We ran r2SCAN on rhombohedral AlTiO3 (R32) and found that its volume is 9.5 Å³/atom.

We ran HSE06 on Ti7Sn3O20 (Cmmm) and found that its volume is 10.8 Å³/atom.

When hexagonal TaMo3N6 (P63/mcm) is calculated with r2SCAN, the volume is 11.1 Å³/atom.

When trigonal HgAl4 (P-3) is calculated with r2SCAN, the volume is 17.8 Å³/atom.

We ran r2SCAN on orthorhombic KZn3InSe5 (P212121) and found that its volume is 25.2 Å³/atom.

When tetragonal W3Mo3Ge2Si10 (P4mm) is calculated with r2SCAN, the volume is 14.5 Å³/atom.

Experimentally, Mg2Cu (Fddd) has a volume of 18.22 Å³/atom (diffraction). When Mg2Cu (Fddd) is calculated with r2SCAN, the volume is 17.7 Å³/atom.

We ran r2SCAN on monoclinic Zr3O3N2 (C2/c) and found that its volume is 12.7 Å³/atom.

When SrCaN (F-43m) is calculated with vdW-DF-cx, the volume is 25.2 Å³/atom.

We ran r²SCANh on Pt31GeS32 (Cm) and found that its volume is 18.7 Å³/atom.

In experiments on Ag3Sb (Pmm2), the volume is 18.93 Å³/atom (diffraction). When hexagonal Ag3Sb (P63/mmc) is calculated with r2SCAN, the volume is 19.4 Å³/atom.

When tetragonal LiYGaPN4 (I-4) is calculated with r2SCAN, the volume is 10.9 Å³/atom.

When monoclinic Rb2GdScO4 (P2/m) is calculated with HSE06, the volume is 16.2 Å³/atom.

We ran HSE06 on triclinic Ca3V12O29(BO3) (P1) and found that its volume is 13.7 Å³/atom.

In experiments on CaGa2Se4 (Fddd), the volume is 25.00 Å³/atom (diffraction). We ran r²SCAN+rVV10 on monoclinic CaGa2Se4 (C2/m) and found that its volume is 27.2 Å³/atom.

When monoclinic Na2Mg2NiGa4Al18Ti2O41 (C2/m) is calculated with r2SCAN, the volume is 10.0 Å³/atom.

We ran r2SCAN on trigonal Co8Ir15Zn9 (P3m1) and found that its volume is 13.3 Å³/atom.

When MgNiTa4O12 (Cmmm) is calculated with PBE0, the volume is 11.3 Å³/atom.

We ran PBEsol on cubic Ti9Pt7N2 (Pm-3m) and found that its volume is 14.0 Å³/atom.

We ran r²SCAN+rVV10 on tetragonal HfVO4F (P4/n) and found that its volume is 13.3 Å³/atom.

We ran r2SCAN on rhombohedral NiCu3Al4 (R-3m) and found that its volume is 12.6 Å³/atom.

We ran r²SCAN+rVV10 on orthorhombic ordered LiNi2Ge0.5Si0.5 (Pmmn) and found that its volume is 10.6 Å³/atom.

When cubic Cs16Ag7In8RhCl48 (Fm-3m) is calculated with HSEsol, the volume is 28.1 Å³/atom.

When Heusler Fe2VAl is calculated with r2SCAN, the volume is 11.3 Å³/atom.

We ran r2SCAN on trigonal Hf12Al4C9 (P-3m1) and found that its volume is 14.2 Å³/atom.

When Y2NiRhSb2 (I-42d) is calculated with r2SCAN, the volume is 22.2 Å³/atom.

We ran r²SCAN+U on cubic Sr2CoNbO6 (Fm-3m) and found that its volume is 11.7 Å³/atom.

When triclinic K3CaMg5Al3P8 (P1) is calculated with r2SCAN, the volume is 22.7 Å³/atom.

We ran r²SCAN+rVV10 on Ta4PdPb (P4/nmm) and found that its volume is 19.4 Å³/atom.

We ran r²SCAN+rVV10 on Mg19OsS20 (Pmmm) and found that its volume is 17.3 Å³/atom.

We ran r2SCAN on half-Heusler LiGaSn and found that its volume is 21.8 Å³/atom.

We ran r²SCAN+U on orthorhombic ZnW2O6 (Pmn21) and found that its volume is 11.6 Å³/atom.